First-principles data

According to DFT (LDA), trigonal HfSSe (P3m1, no. 156) has a volume per atom of 22 Å³/atom.
According to DFT-PBEsol, tetragonal MnFe2Ni3 (P4/mmm, no. 123) ((001) plane strained biaxially by -0.5%) has a volume per atom of 11 Å³/atom.
At the DFT-PBEsol level, Sn6PbSi3 (Cm) (-1.5% uniaxial strain along [100]) shows a volume per atom of 30 Å³/atom.
According to PBE+D2, ZnSiN2 (P3m1) has a volume per atom of 11 Å³/atom.
According to CHGNet 0.3.0 (machine-learned potential), CeSi (Pnma) (-3% uniaxial strain along [010]) has a volume per atom of 23 Å³/atom. In the lab, unstrained CeSi (Pnma) shows a volume of 24.42 Å³/atom (diffraction).
At the MACE-MPA-0 (machine-learned potential) level, Au2BiGaO4 (P-3m1) shows a volume per atom of 16 Å³/atom.
According to PET-OMat-S (machine-learned potential), Cu4Al3 (C2/m) (-1% biaxial strain in the (001) plane) has a volume per atom of 13 Å³/atom.
According to DFT-r2SCAN, cubic palladium diantimonide (Pa-3, no. 205) has a volume per atom of 23 Å³/atom. In experiments on it, the volume is 22.45 Å³/atom (diffraction).